Simulation summary

Q: What does DFT-PBE give for a sheet of Re2Se3S (on the lattice of Ta2Se3S)?
A: The net magnetization is 0.0 μB per atom.

Task: estimate the PET-MAD-S 1.6 (machine-learned potential) result for tetragonal ZrO$_2$ ((001) biaxial strain, ε = -3%).
Answer: strain energy E$_s$ 37.15 meV per atom and average in-plane stress (σ$_{xx}$ + σ$_{yy}$)/2 (tensile > 0) -18.31 GPa

Q: What does rVV10 give for CdZnS$_2$ (P$\bar{6}$m2, hexagonal)?
A: The cell length a is 4.064 Å, the cell length c is 14.25 Å, the ρ$_{calc}$ is 3.944 g/cm^3 and the mean nearest-neighbour distance is 2.401 Å.

Task: estimate the DFT-PBE result for Al$_4$AsPSb$_2$ (Pm, monoclinic) (at p = 3 GPa) (remark: without LO-TO splitting).
Answer: top zone-centre optical mode 417 1/cm

Task: estimate the rigid-ion Morse (force field) result for SnSiO$_4$ (Cmmm, orthorhombic) ((001) biaxial strain, ε = +3%) (remark: without LO-TO splitting).
Answer: top zone-centre optical mode 878 1/cm

Task: estimate the DFT-PBEsol result for Pt$_2$Zn$_3$ (P6$_3$/mmc, hexagonal) (remark: without LO-TO splitting).
Answer: top zone-centre optical mode 199 1/cm

Q: What does MEAM (force field) give for 4H-SiC (P6$_3$mc, hexagonal) ((0001) biaxial strain, ε = +1.5%)?
A: The volume is 11 Å^3/atom.
Measurements on unstrained SiC (R3m) find a volume of 10.33 Å³/atom (diffraction).

Task: estimate the GFN1-xTB (tight binding) result for skippenite (Bi$_2$Se$_2$Te) (R$\bar{3}$m, rhombohedral) (-0.8% strain applied along the [11$\bar{2}$0] axis).
Answer: volume 27 Å^3/atom
Experiment gives unstrained Bi2Se2Te (R-3m) a volume of 29.43 Å³/atom (diffraction).

Task: estimate the DFT-PBE result for wurtzite BeTe ((0001) biaxial strain, ε = -3.6%).
Answer: cell length a 3.850 Å, cell length c 6.670 Å, ρ$_{calc}$ 5.300 g/cm^3, mean nearest-neighbour distance 2.392 Å, minimum distance from Te to its nearest neighbors 2.392 Å and longest Te bond length in the first coordination shell 2.451 Å
Measurements on unstrained BeTe (F-43m) find a density of 5.09 g/cm³.

Task: estimate the DFT (LDA) result for CuGaO$_2$ (P4mm, tetragonal).
Answer: lowest zone-centre optic mode frequency (negative when imaginary) 103.0 1/cm

Task: estimate the PBE+U result for La$_3$Sb$_3$V$_2$O$_{14}$ (P1, triclinic).
Answer: volume 14 Å^3/atom

Task: estimate the DFT-HSE06 result for YTaO$_4$ (P$\bar{4}$m2, tetragonal).
Answer: computed energy band gap 3.9 eV
Experimentally, YTaO4 (phase not stated) has an optical gap of 5.1 eV (absorbance spectrum).

Task: estimate the SevenNet-0 (machine-learned potential) result for BaCaTi$_2$O$_6$ (I$\bar{4}$2m, tetragonal) (remark: without LO-TO splitting).
Answer: top zone-centre optical mode 758 1/cm

Q: What does DFT-PBEsol give for Cs$_4$H$_4$Se$_3$SO$_{16}$ (P1, triclinic)?
A: The cell length a is 5.978 Å, the unit cell dimension b is 8.302 Å, the cell length c is 10.04 Å, the ρ$_{calc}$ is 3.661 g/cm^3, the mean nearest-neighbour distance is 1.620 Å and the minimum distance from S to its nearest neighbors is 1.450 Å.

Task: estimate the DFT-PBEsol result for Mg$_3$Cd$_4$SeTe$_6$ (Cm, monoclinic) ((001) plane strained biaxially by +2%, remaining dimensions unchanged).
Answer: mean nearest-neighbour distance 2.770 Å, minimum distance from Cd to its nearest neighbors 2.682 Å and longest Cd bond length in the first coordination shell 2.844 Å

Task: estimate the SevenNet-0+D3(BJ) (machine-learned potential) result for Mg$_2$Cd$_2$Se$_3$Te (P3m1, trigonal) ((0001) biaxial strain, ε = +2.4%).
Answer: strain energy E$_s$ 7.115 meV per atom and average in-plane stress (σ$_{xx}$ + σ$_{yy}$)/2 (tensile > 0) 1.590 GPa

Q: What does DFT-PBEsol give for NaNbS$_2$ (P6$_3$/mmc, hexagonal) ((10$\bar{1}$0) biaxial strain, ε = -3%)?
A: The computed min. direct gap is 1.377 eV.

Task: estimate the RPBE result for rock-salt NbC (Fm-3m) (remark: without LO-TO splitting).
Answer: top zone-centre optical mode 511 1/cm
As measured, NbC (Fm-3m) has a zone-centre TO phonon of 17 THz (zone-centre optical mode, TO and LO not distinguished).

Task: estimate the DFT-PBEsol result for La$_2$MnNiO$_6$ (Fm$\bar{3}$m, cubic).
Answer: computed energy band gap 0.4 eV
Experimentally, La2MnNiO6 (phase not stated) has a band gap of 1.08 eV (direct).

Q: What does DFT-PBE give for TaNbN$_2$ (Imm2, orthorhombic) (Imm2 atomic arrangement with 75% mixed pairs)?
A: The cell length a is 5.782 Å, the unit cell dimension b is 8.867 Å, the cell length c is 5.119 Å, the ρ$_{calc}$ is 11.46 g/cm^3 and the mean nearest-neighbour distance is 2.235 Å.

Task: estimate the DFT-PBE result for Au$_4$Al$_5$In$_3$ (P$\bar{4}$2m, tetragonal).
Answer: volume 21 Å^3/atom

Task: estimate the LDA+U result for Rb$_2$AuCuO$_4$ (Amm2, orthorhombic) (in the unit cell of Cs$_2$AuCuO$_4$).
Answer: computed energy band gap 0.6 eV

Task: estimate the DFT-PBE result for cubic perovskite CsCaF$_3$ (Pm$\bar{3}$m, cubic) ((001) biaxial strain, ε = +1%).
Answer: ρ$_{calc}$ 3.908 g/cm^3, mean nearest-neighbour distance 2.488 Å, minimum distance from F to its nearest neighbors 2.280 Å, longest F bond length in the first coordination shell 2.315 Å and relative change in the (001) interplanar spacing -0.513 %

Task: estimate the DFT-HSE06 result for GaScO$_3$ (R3m, rhombohedral).
Answer: computed min. direct gap 3.700 eV

Task: estimate the MACE-MPA-0 (machine-learned potential) result for Mg$_6$CoNi$_2$ (P2, monoclinic) ((001) biaxial strain, ε = +1%).
Answer: volume 18 Å^3/atom

Task: estimate the DFT-PBE result for LaFe3Si2 (P6/mmm) (on the lattice of LaRu3Si2).
Answer: average DOS within approximately ±0.2 eV of the Fermi level 1.041 states/eV per atom, DOS spin polarization near E$_F$ -45.02 % and maximum local spin moment 1.455 μ_B

Task: estimate the revPBE+SOC result for Li$_3$Pb (Fm$\bar{3}$m, cubic).
Answer: average DOS within approximately ±0.2 eV of the Fermi level 0.312 states/eV per atom and average v$_F$ 7.410 10⁵ m/s

Q: What does DFT-HSE06 give for Hf$_2$ZrTiO$_8$ (R3m, rhombohedral) (at p = 8 GPa)?
A: The computed energy band gap is 3.6 eV.

Q: What does PET-MAD-S 1.6 (machine-learned potential) give for IrCuAl$_3$ (P3m1, trigonal) ((10$\bar{1}$0) biaxial strain, ε = -1.2%)?
A: The strain energy E$_s$ is 3.785 meV per atom and the average in-plane stress (σ$_{xx}$ + σ$_{yy}$)/2 (tensile > 0) is -3.423 GPa.

Q: What does MACE-MPA-0+D3(BJ) (machine-learned potential) give for Cu2InAlO4 (P-3m1) (+3.6% uniaxial strain along [1-100])?
A: The lowest zone-centre optic mode frequency (negative when imaginary) is 45.02 1/cm.

Task: estimate the PET-MAD-S 1.6 (machine-learned potential) result for CsCl-type RuAl ((111) biaxial strain, ε = +1%).
Answer: strain energy E$_s$ 3.234 meV per atom and average in-plane stress (σ$_{xx}$ + σ$_{yy}$)/2 (tensile > 0) 3.879 GPa

Task: estimate the PET-OMat-S (machine-learned potential) result for β-Si3N4 (P63/m) (started as P63/m).
Answer: volume 11 Å^3/atom
In the lab, Si3N4 (P63/m) shows a volume of 10.40 Å³/atom (295 K, diffraction).